Formula, Space group, Case, Theory, Remark, Result, experimental value
tetracobalt nitride, Pm3̄m, -, PBEsol, -, lattice parameter a 3.669 angstrom; ρ_calc 8.394 g/cc; average distance from each atom to its closest neighbor 1.987 angstrom; minimum first-shell coordination distance d_min of N 1.835 angstrom; longest N bond length in the first coordination shell 1.835 angstrom, a = 3.738 Å
Ge3Si2, R3m, -2.4% biaxial strain in the (0001) plane, LDA, doubtful: the gap is so narrow that the bands may be inverted, conduction-band effective mass 0.29 m_e, -